Computed values

With DFT-r2SCAN, we obtain for Fe2NiPt2 (space group C2/m) a largest site-resolved magnetic moment of 3.25 Bohr magnetons, a saturation magnetization of 1.37 T, a magnitude of the spin polarisation of the Fermi-level density of states of 57 % and a ferromagnetic stabilization energy relative to the lowest competing magnetic order of 79 meV per magnetic atom.

Calculations on Mg$_{2}$Ir$_{5}$Pt$_{5}$Zn$_{8}$ (space group #123) with DFT-r2SCAN yield a density ρ of 14.87 g/cc, an E$_{coh}$ of 4.43 eV atom⁻¹ and a N(E$_{F}$) of 0.28 per eV per atom.

Calculations on NaZnP (space group #194) with DFT-HSE06 yield a theoretical bandgap energy of 2.03 eV.

Calculations on LiFeAs (space group #62) with DFT-r2SCAN yield a net magnetic moment μ of 0.00 μB per atom.

With DFT-r2SCAN, we obtain for Na2CdGe (space group Cmcm) a net magnetic moment μ of 0.00 μB per atom.

With DFT-r2SCAN, we obtain for LiMoO$_{2}$ (space group #12) a formation energy from the elements of -2.08 eV atom⁻¹.

With r²SCAN+D3, we obtain for OsC2O2I3 (space group P1) a density ρ of 4.61 g/cc.

Calculations on CsSi2BO6 (space group Pm) with DFT-r2SCAN yield a formation energy from the elements of -2.75 eV atom⁻¹.

With r²SCAN+rVV10, we obtain for CsRbO (space group #216) a mean atomic volume of 31.6 A^3/atom.

Calculations on β-V$_{2}$O$_{5}$ with DD-r²SCANH yield an offset of the lowest direct gap above the band gap computed with DD-r²SCANH of 0.32 eV.

With r²SCAN+U, we obtain for MnTiO3 (space group Pnma) a formation energy from the elements of -2.79 eV atom⁻¹. Experimentally, MnTiO3 (R-3) has a formation enthalpy of -1358.5 kJ/mol, or -2.8161 eV/atom (298 K).

With the Hubbard-I limit (on PBEsol, with multiplets scaled to measurement), we obtain for SrYb$_{3}$O$_{4}$ (space group #221) a valence state of the f-block ion (Hubbard-I limit) of 2.

With DFT-r2SCAN, we obtain for NdAgCl4 (space group I41/a) (remark: 4f moments left out) a net magnetic moment μ of 0.00 μB per atom.

With DFT-HSE06, we obtain for Tl$_{2}$CN$_{2}$ (space group #12) a theoretical bandgap energy of 2.18 eV.

Calculations on Mn$_{2}$Ir$_{4}$ZnGa (space group #123) with DFT-r2SCAN yield an energy lowering from the most stable collinear to a non-collinear spin structure of 0.0 meV per magnetic atom, a non-collinear energy gain ΔE at fixed cell and atomic positions of 0.0 meV per magnetic atom, a noncoplanar energy gain ΔE vs. the lowest collinear or coplanar spin arrangement of 0.0 meV per magnetic atom, an energy gain ΔE of the lowest spin order identified, collinear or noncollinear, vs. the candidate's own order of 0.0 meV per magnetic atom, a m$_{net}$ per magnetic atom (spins free to rotate) of 0.00 Bohr magnetons and a magnetization allowing for noncollinear spins of 0.00 T.

Calculations on Na$_{2}$Ba(O$_{2}$)$_{2}$ (space group #12) with DFT-HSE06 yield a theoretical bandgap energy of 4.37 eV.

With DFT-r2SCAN, we obtain for Hf$_{2}$Ta$_{2}$N$_{3}$ (space group #166) (spin polarization neglected) a theoretical bandgap energy of 0.00 eV.

With DFT-PBE, we obtain for Li$_{2}$SrSiO$_{4}$ (space group #121) a net magnetic moment μ of 0.00 μB per atom.

Calculations on needle-like SrHfSe3 (space group Pnma) with r²SCAN+D3 yield a mean atomic volume of 25.4 A^3/atom.

With r²SCAN+rVV10, we obtain for CaBe2Se3 (space group Cmc21) a net magnetic moment μ of 0.00 μB per atom.

With DFT-r2SCAN, we obtain for Hg5Ga2Si2Te11 (space group P1) a density ρ of 6.30 g/cc, a formation energy with respect to competing phases of 48 meV atom⁻¹ and an E$_{coh}$ of 2.30 eV atom⁻¹.

With DFT-HSE06, we obtain for BiSb (space group #62) a theoretical bandgap energy of 0.13 eV.

With r²SCAN+U, we obtain for FeB$_{2}$O$_{3}$F$_{2}$ (space group #8) a density ρ of 3.41 g/cc and a formation energy with respect to competing phases of 16 meV atom⁻¹.

With DFT-r2SCAN, we obtain for ordered Hg$_{0.4}$Cd$_{0.6}$O (space group #63) a net magnetic moment μ of 0.00 μB per atom.